Calculated properties

| Compound | Space group | Case | Theory | Remark | Result | experiment |
|---|---|---|---|---|---|---|
| Al3 Ti4 | P6/mmm | under +4.5% shear between [1-100] and [0001] | DFT (LDA) | - | density of states within about 0.2 eV of the Fermi level 0.621 states/eV per atom; energy relative to the unstrained cell 9.180 meV/atom; shear stress 4.187 GPa | - |
| Au1 V1 | P4/nmm | pressurized to 4 GPa | DFT-PBEsol | - | density of states within about 0.2 eV of the Fermi level 1.162 states/eV per atom; mean Fermi velocity 2.373 10⁵ m/s; spin polarisation near the Fermi level 9.99 %; largest spin moment on one atom 0.321 μB | - |
| Cu1 Mo1 Ni2 | P4/mmm | using the MoPt2Cu cell parameters | DFT-PBEsol | - | density of states within about 0.2 eV of the Fermi level 0.800 states/eV per atom; Drude plasma energy (mean over directions) 4.865 eV; Drude plasma energy (in the basal plane) 5.006 eV; Drude plasma energy (along c) 4.568 eV; resistivity times mean free path, ρλ (mean over directions) 9.948 10⁻¹⁶ Ω m²; resistivity times mean free path, ρλ (in the basal plane) 9.473 10⁻¹⁶ Ω m² | - |
| orthorhombic OsB2 | Pmmn | pressurized to 6 GPa | DFT-PBEsol | - | density of states within about 0.2 eV of the Fermi level 0.204 states/eV per atom; Drude plasma energy (mean over directions) 4.643 eV; resistivity times mean free path, ρλ (mean over directions) 14.86 10⁻¹⁶ Ω m² | - |
| B2 Y3 | R-3m | using the Y3C2 cell parameters | r2SCAN+rVV10 | - | density of states within about 0.2 eV of the Fermi level 1.074 states/eV per atom | - |
| Fe1 O3 Sc1 | Amm2 | - | DFT-PBEsol | not the ground state | density of states within about 0.2 eV of the Fermi level 0.386 states/eV per atom; spin polarisation near the Fermi level -39.87 %; largest spin moment on one atom 3.291 μB | Fe1 O3 Sc1 (R3c): ordered moment = 3.71 μB (for Fe, roughly, at 5 K) |
| W3Al2 | P4/mbm | - | DFT-PBEsol | - | density of states within about 0.2 eV of the Fermi level 0.709 states/eV per atom | - |
| PtPdSe4 | C2/m | +1.5% biaxial strain in the (100) plane, other dimensions held | r2SCAN+D3(BJ)-ATM | - | density of states within about 0.2 eV of the Fermi level 0.304 states/eV per atom; energy relative to the unstrained cell 6.236 meV/atom; mean in-plane stress, positive in tension 3.150 GPa | - |